{"formula": "hexagonal BiClTe", "sg": "P63mc, no. 186", "case": "two-dimensional crystal, 4-layer", "xc": "HSE06", "remark": "doubtful: the step to a band edge, which was taken from another method's bands, may not hold here", "calculated electronic band gap [eV]": 0.00, "observed": "bulk BiClTe (polar hexagonal layered, P63mc): band gap 0.7 eV (optical spectroscopy)"}
{"formula": "α-B2Mo (11-20)", "case": "7.5 Å thick film", "xc": "vdW-DF-cx", "calculated electronic band gap [eV]": 0.00, "observed": "bulk B2Mo (hexagonal, P6/mmm): band gap 0 eV (metallic, no gap)"}
{"formula": "trigonal CuI", "sg": "P3m1, no. 156", "case": "two-dimensional crystal, 4-layer", "xc": "PBEsol+D3(BJ)", "calculated electronic band gap [eV]": 1.98, "observed": "bulk CuI (F-43m): band gap 2.95 eV"}
{"formula": "triclinic ordered Zr0.5Hf0.25Ti0.25O2", "sg": "P1, no. 1", "xc": "HSE03", "calculated electronic band gap [eV]": 4.51}
{"formula": "monoclinic ordered In0.5Al0.5BSb2", "sg": "Cm, no. 8", "xc": "PBE+D3(BJ)", "calculated electronic band gap [eV]": 0.00}
{"formula": "trigonal AlKMo2O8 (10-10)", "sg": "P-3m1, no. 164", "case": "9.7 Å thick film", "xc": "HSE06@PBE", "calculated electronic band gap [eV]": 2.10}
{"formula": "chalcopyrite MgN2Si (110)", "sg": "I-42d, no. 122", "case": "4.9 Å thick film", "xc": "PBEsol", "calculated electronic band gap [eV]": 2.01, "observed": "bulk MgN2Si (wurtzite-type superstructure, orthorhombic, Pna21): band gap 5.6 eV (powder, X-ray absorption and emission spectroscopy)"}
{"formula": "monoclinic InO7ScSi2", "sg": "C2, no. 5", "xc": "HSEsol", "calculated electronic band gap [eV]": 5.54}
{"formula": "AlO4Ta", "case": "(001) surface slab, ≈10 Å thick, O → Se substitution at the outermost O sites", "xc": "SCAN", "calculated electronic band gap [eV]": 1.43}
{"formula": "cubic AgI (110)", "sg": "Fm-3m, no. 225", "case": "10.6 Å thick film", "xc": "PBEsol", "calculated electronic band gap [eV]": 0.44, "observed": "bulk AgI (phase not stated): band gap 2.8 eV (direct)"}
{"formula": "Ga2SeS", "sg": "R3m", "case": "sheet, 2 layers", "xc": "PBE+D3(BJ)", "calculated electronic band gap [eV]": 1.67}
{"formula": "HfTiO4", "sg": "P-421m", "case": "(100) surface, 9.5 Å film", "xc": "LAK", "calculated electronic band gap [eV]": 3.46, "observed": "HfTiO4 (orthorhombic, Pbcn): optical gap 3.42 eV (film, annealed, indirect allowed transition, XPS Hf:Ti 0.38:0.62, optical absorption)"}
{"formula": "hexagonal C2SiZr (11-20)", "sg": "P63mc, no. 186", "case": "8.2 Å thick film", "xc": "HSE06@PBE", "calculated electronic band gap [eV]": 1.66}
{"formula": "trigonal CdMnTe2", "sg": "P3m1, no. 156", "xc": "HSE06", "remark": "not the ground state", "calculated electronic band gap [eV]": 1.71, "observed": "CdMnTe2 (alloy, F-43m): band gap 2.2 eV (293 K, optical absorption edge)"}
{"formula": "rhombohedral B2O3", "sg": "R-3c, no. 167", "case": "two-dimensional crystal, 3-layer", "xc": "rev-vdW-DF2", "calculated electronic band gap [eV]": 4.77, "observed": "bulk B2O3 (amorphous): optical gap 7.2 eV (UV absorption edge)"}
{"formula": "rhombohedral ordered ZnSe0.8Te0.2 (11-20)", "sg": "R3m, no. 160", "case": "6.0 Å thick film", "xc": "PBEsol", "calculated electronic band gap [eV]": 1.93}
{"formula": "B2 MgSc", "sg": "Pm-3m, no. 221", "xc": "PBEsol", "calculated electronic band gap [eV]": 0.00}
{"formula": "AlRu", "case": "(110) surface slab, ≈12 Å thick, Al → Mg substitution at the outermost Al sites", "xc": "r2SCAN", "calculated electronic band gap [eV]": 0.00}
{"formula": "monoclinic PdS6Ta2", "sg": "C2/m, no. 12", "xc": "rev-vdW-DF2", "calculated electronic band gap [eV]": 0.00, "observed": "PdS6Ta2 (C2/m): band gap 0.82 eV (nanostructure, 3 layers)"}
{"formula": "Cd2SeTe", "sg": "R3m", "case": "(11-20) surface, 11.1 Å film", "xc": "PBEsol", "calculated electronic band gap [eV]": 1.15}
{"formula": "MgCdGe2P4", "sg": "I-4", "xc": "PBEsol", "calculated electronic band gap [eV]": 1.34}
{"formula": "graphite (C)", "sg": "P63/mmc", "case": "sheet, 5 layers", "xc": "SCC-DFTB+LJ (tight binding)", "calculated electronic band gap [eV]": 0.00, "observed": "C (P63/mmc): band gap 0.0 eV (film, 1 layer, electrical transport in field-effect transistors)"}
{"formula": "tetragonal ordered Sc0.5In0.5N (110)", "sg": "P4/mmm, no. 123", "case": "9.1 Å thick film", "xc": "LDA", "remark": "doubtful: the gap is so narrow that the bands may be crossed or inverted", "calculated electronic band gap [eV]": 0.12}
{"formula": "BTaO4", "sg": "I41/amd", "xc": "HSE06@PBE", "calculated electronic band gap [eV]": 5.44}
{"formula": "tetragonal AsLiN4NaP (100)", "sg": "I-4, no. 82", "case": "9.9 Å thick film", "xc": "revPBE", "calculated electronic band gap [eV]": 1.29}
{"formula": "Ag", "xc": "r2SCAN+D3(BJ)-ATM", "calculated electronic band gap [eV]": 0.00, "observed": "band gap 0 eV (a metal, no gap)"}
{"formula": "rhombohedral AlAsBN (11-20)", "sg": "R3m, no. 160", "case": "8.1 Å thick film", "xc": "HSE06@PBE", "calculated electronic band gap [eV]": 1.34}
{"formula": "CdS", "case": "(110) surface slab, ≈10 Å thick, S → Te substitution at the outermost S sites", "xc": "LAK", "calculated electronic band gap [eV]": 1.37}
{"formula": "tetragonal ordered MgSn0.5Si0.5N2", "sg": "I-4, no. 82", "xc": "GLLB-SC", "calculated electronic band gap [eV]": 3.98}
{"formula": "trigonal BiGa2InSb2", "sg": "P3m1, no. 156", "xc": "PBE", "calculated electronic band gap [eV]": 0.00}
{"formula": "hexagonal ordered Mg0.5Zn0.5O", "sg": "P-6m2, no. 187", "xc": "GLLB-SC", "calculated electronic band gap [eV]": 3.06, "observed": "Mg0.5Zn0.5O (alloy): band gap 4.5 eV (film)"}
{"formula": "trigonal CNb2 (10-10)", "sg": "P-3m1, no. 164", "case": "13.6 Å thick film", "xc": "PBEsol", "calculated electronic band gap [eV]": 0.00, "observed": "bulk NbC0.5 (alloy, orthorhombic): band gap 0 eV (a metal, no gap)"}